Computed values

Compound & Symmetry & Case & Method & Compression modulus [GPa] & expt. \\
\hline
O6 Ti2 V1 & P4$_2$/mnm, tetragonal & - & PBE & 172 & - \\
NpCm2O5 & R-3m & - & r²SCAN & 156 & - \\
B1 Ir1 Ru5 Ta2 & P4/nmm, tetragonal & - & r²SCAN & 309 & - \\
NpTeSe & Immm & - & r2SCAN+rVV10 & 55 & - \\
Bi25 Cl27 O24 & Pm, monoclinic & without spin polarization & r2SCAN+rVV10 & 31 & - \\
Eu1 Nb1 O6 Ta2 & Immm, orthorhombic & - & r²SCAN & 196 & - \\
Cu2CoSiS4 & I-42m & - & PBE & 82 & - \\
Ti7Pt2B10 & Cmmm & - & PBE & 235 & - \\
α-UO$_3$ & P-3m1, trigonal & - & r²SCAN & 187 & - \\
Al4 Eu1 Ni1 & Pmma, orthorhombic & - & r²SCAN & 77 & - \\
Ca1 O4 Tm2 & Fd-3m, cubic & - & r2SCAN+rVV10 & 134 & - \\
Z-phase CrTaN & P4/nmm & - & PBE & 299 & - \\
V5SnC3 & Pmn21 & - & PBE & 195 & - \\
K2 Ni1 P2 & Cmcm, orthorhombic & - & r²SCAN & 27 & - \\
alpha-MnAs & - & - & r²SCAN & 70 & bulk modulus 28.8 GPa (single crystal, Reuss value from compliances measured by Dörfler and Bärner) \\
Cl4 K3 N1 O3 Zn1 & Pnma, orthorhombic & - & r2SCAN+rVV10 & 20 & - \\